First-principles data

At the PET-OMat-S (machine-learned potential) level, Ti$_{4}$SnN$_{2}$O in P$\bar{6}$m2 shows a mean atomic volume of 12 Å3/atom.
At the DFT-r2SCAN level, AgIn$_{2}$AsTe$_{2}$ in I$\bar{4}$m2 shows a lattice constant a of 4.454 Å, a length of lattice vector c of 19.41 Å, a volumetric mass density of 5.756 g/cm^3 and a mean NN distance of 2.723 Å.
In the lab, AgAlSe2 (I-42d) shows a band gap of 2.55 eV. According to DFT-PBEsol, chalcopyrite AgAlSe$_{2}$ in I$\bar{4}$2d has a theoretical E$_{g}$^dir of 1.060 eV.
According to DFT (LDA), Se$_{5}$S$_{3}$ in P1 (external pressure of 4 GPa) has a mean atomic volume of 21 Å3/atom.